First-principles data

[DFT (PBEsol)] ZnGaAlO4 (#74), (001)-plane biaxial strain: +1%, cell clamped out of plane: theoretical band gap = 3.0 eV
[DFT-LDA] Al4PAs2Sb (#25), (001)-plane biaxial strain: +3%, cell clamped out of plane: theoretical band gap = 0.7 eV
[WC] LaAlO3 (P3m1): theoretical band gap = 2.0 eV; vs measured: LaAlO3 (perovskite, R-3c): band gap 5.6 eV
[DFT (PBEsol)] NiAgCu4 (#8): theoretical band gap = 0.0 eV
[GW (G0W0@PBEsol)] CaSO4 (F-43m): theoretical band gap = 8.1 eV
[HSE06@PBE] HfSSe (#10): theoretical band gap = 1.2 eV
[HSE06@PBE] Rb2PtC2 (#164), at the lattice parameters of K2PtC2: theoretical band gap = 2.0 eV
[DFT (PBE)] 2H-SiC (#186), (0001)-plane biaxial strain: +2%, cell clamped out of plane: theoretical band gap = 2.5 eV; vs measured: unstrained SiC (2H, P63mc): band gap 3.2 eV
[rev-vdW-DF2] SbBN2 (C2/m): theoretical band gap = 0.0 eV
[PBE0@PBE] MgZn2O3 (#36): theoretical band gap = 4.0 eV; vs measured: MgZn2O3 (alloy, P63mc): band gap 3.99 eV (film, optical transmission)
[DFT-LDA] LiCaGaAs2 (#156), -3.6% isotropic strain within the (0001) plane: theoretical band gap = 0.0 eV
[DFT (PBEsol)] Fe2Co2Ni (I4mm), +2.4% shear strain between [110] and [001]: theoretical band gap = 0.0 eV
[r2SCAN meta-GGA] B5AlN6 (#157): theoretical band gap = 5.7 eV
[HSE06@PBE] Al2SbPO8 (#16), at the lattice parameters of Al2BiPO8: theoretical band gap = 4.3 eV
[r2SCAN meta-GGA] Sc2InN3 (#164): theoretical band gap = 1.2 eV
[HSE06 hybrid DFT] Mn3SnN (#221): theoretical band gap = 0.0 eV